{"compound": "monoclinic Y2Sc3InN6", "space_group": "Pm", "method": "PET-MAD-S 1.6 (machine-learned potential)", "G_Hill [GPa]": 60.57, "VRH-averaged elastic modulus E [GPa]": 159.2, "Γ-point frequency of the computational cell's topmost phonon branch [1/cm]": 600.4, "mixing enthalpy with respect to Cmcm YSc2N3 and Cmcm YIn2N3 [meV per atom]": -4.093}
{"compound": "monoclinic Hf2ZrS6", "space_group": "C2/m", "method": "PBE+D3(BJ)", "ΔHf [eV atom⁻¹]": -1.69}
{"compound": "Ta2Nb2CN3", "space_group": "P3m1", "system": "neutral N-on-C antisite, 32-atom cell", "method": "PBE", "DOS within ~0.4 eV of EF [states/eV per atom]": 0.273}
{"compound": "tetragonal Ti2WMoAl12", "space_group": "I4/mmm", "system": "neutral W-on-Al antisite defect (next to 8 Al, 2 Mo and 2 W), 32-atom cell", "method": "PBEsol", "mean outward relaxation of the nearest neighbours around the defect [Å]": -0.007, "maximum host-atom displacement Δr_max [Å]": 0.034}
{"compound": "B2NP", "system": "(11-20) slab, about 7 Å thick (on the ordered crystal's own axes), with As for the outermost P", "method": "PBEsol", "average nearest-neighbor distance [Å]": 1.636, "geometric thickness (center to center of the outermost atoms) [Å]": 6.941, "substituent–host nearest-neighbor distance in the film [Å]": 2.007}
{"compound": "InCu3O2", "space_group": "R-3m", "system": "neutral Cu vacancy, 24-atom cell, from the pure elements", "method": "MACE-MPA-0 (machine-learned potential)", "energy of formation [eV]": -0.17}
{"compound": "Ga3Se2S", "space_group": "Cm", "system": "sheet, 1 layer", "method": "HSE06@PBE", "computed band gap [eV]": 2.98}
{"compound": "Ga2SeS", "space_group": "R3m", "method": "rev-vdW-DF2", "remark": "doubtful: it includes the strain energy of another functional's geometry", "ΔHf [eV atom⁻¹]": -0.65}
{"compound": "zinc-blende AlAs", "space_group": "F-43m", "method": "MS2", "remark": "doubtful: it includes the strain energy of another functional's geometry", "ΔHf [eV atom⁻¹]": -0.60, "experimental value": "formation enthalpy = -116.3 kJ/mol (298.15 K)"}
{"compound": "tetragonal LaRu2P2", "space_group": "I4/mmm", "method": "PBEsol", "a [Å]": 4.019, "unit-cell edge length c [Å]": 10.58, "calculated density [g/cm3]": 7.832, "average nearest-neighbor distance [Å]": 2.498, "minimum atomic pair distance r_min [Å]": 2.321, "experimental value": "a = 4.025, c = 10.662 Å (ThCr2Si2-type tetragonal, powder X-ray diffraction)"}
{"compound": "inverse perovskite Sr3PbO", "method": "PBE", "volume [A^3/atom]": 28.3, "experimental value": "volume = 27.32 Å³/atom (diffraction)"}
{"compound": "MnBi2Te4", "space_group": "R-3m", "method": "HSE06", "computed band gap [eV]": 1.06, "experimental value": "band gap = 0.17 eV (single crystal, 30 K, infrared interband onset)"}
{"compound": "trigonal TiSnSSe3", "space_group": "P3m1", "system": "neutral Se-on-S antisite defect, 24-atom cell, from the pure elements", "method": "PET-OMat-S+D3(BJ) (machine-learned potential)", "energy of formation [eV]": 0.36}
{"compound": "cubic NbMoCo4", "space_group": "F-43m", "system": "Ta at the Nb position, 1 in 4", "method": "PBEsol", "DOS within ~0.4 eV of EF [states/eV per atom]": 1.649}
{"compound": "tetragonal ZrOSe", "space_group": "P4/nmm", "system": "(100) surface, 9.1 Å film", "method": "PBEsol", "surface energy [J m⁻²]": 1.06}
{"compound": "GeSi2C2Sn", "space_group": "P3m1", "system": "N substituting for C (next to 3 Si and 1 Sn), 1 in 8", "method": "r2SCAN", "remark": "doubtful", "substitutional energy [eV]": -0.63}
{"compound": "tetragonal Ta2Ga3", "space_group": "P4/m", "system": "(100) surface, 9.5 Å film", "method": "PBEsol", "surface energy [J m⁻²]": 2.01}
{"compound": "orthorhombic TiVO4", "space_group": "Cmmm", "system": "(100) surface, 13.0 Å film", "method": "MACE-MPA-0 (machine-learned potential)", "surface energy [J m⁻²]": 0.24}
{"compound": "rhombohedral GeSe", "space_group": "R3m", "system": "(11-20) surface, 3.9 Å film", "method": "LDA", "ionization potential (IP) [eV]": 5.08, "experimental value": "GeSe (orthorhombic (GeS-type, Pnma)): ionisation energy = 5.47 eV (photoemission)"}
{"compound": "monoclinic SiGe3C2O4", "space_group": "C2", "method": "PBE+D3(BJ)", "ΔHf [eV atom⁻¹]": -0.93}
{"compound": "tetragonal NaCuSe", "space_group": "P4/nmm", "system": "Co at the Cu position, 1 in 8", "method": "PBEsol", "a [Å]": 4.011, "unit-cell edge length c [Å]": 6.848, "average nearest-neighbor distance at the 4-coordinate dopant site [Å]": 2.471, "change in cell volume per atom [%]": -0.185}
{"compound": "tetragonal ordered Al0.25In0.75", "space_group": "I4/mmm", "method": "PBEsol", "remark": "doubtful", "DOS within ~0.4 eV of EF [states/eV per atom]": 0.425}
{"compound": "orthorhombic ordered Ge0.5Si0.5O2", "space_group": "C2221", "system": "neutral vacancy on the Si sublattice, 24-atom cell", "method": "PBE", "computed max. energy gap near EF [eV]": 2.234, "computed occupied-unoccupied gap [eV]": 1.143}
{"compound": "Pb7S6Se", "space_group": "C2/m", "system": "(110) surface, 8.3 Å film", "method": "r2SCAN", "surface energy [J m⁻²]": 0.37}
{"compound": "D03 Cu3Al", "system": "neutral Al-on-Cu antisite defect (next to 8 Cu), 32-atom cell, Al-rich", "method": "r2SCAN+D3(BJ)-ATM", "energy of formation [eV]": -0.57}
{"compound": "vacancy-ordered double perovskite Cs2TeI6", "system": "(111) surface, 13.4 Å film", "method": "r2SCAN", "surface energy [J m⁻²]": 0.06}
{"compound": "Mo2WVS8", "space_group": "Pmm2", "method": "PBE", "computed band gap [eV]": 0.00}
{"compound": "SnPtTe4", "system": "(110) slab, about 11 Å thick ({100} on the underlying cubic axes)", "method": "PBEsol", "remark": "doubtful: the gap is so narrow that the bands may be crossed or inverted", "computed band gap [eV]": 0.06}
{"compound": "TiPtNiAl3", "space_group": "Amm2", "method": "PBEsol", "ΔHf [eV atom⁻¹]": -0.66}
{"compound": "orthorhombic ordered Ga0.2Al0.8Sb", "space_group": "Imm2", "method": "PBEsol", "volume [A^3/atom]": 29.2}
{"compound": "trigonal K3BrI2", "space_group": "P-3m1", "system": "(10-10) surface, 17.2 Å film", "method": "PBE", "ionization potential (IP) [eV]": 4.65}
{"compound": "orthorhombic CoNiSi4", "space_group": "Fddd", "system": "neutral interstitial O atom, 24-atom cell, from the pure elements", "method": "PBE", "remark": "doubtful", "energy of formation [eV]": -0.52}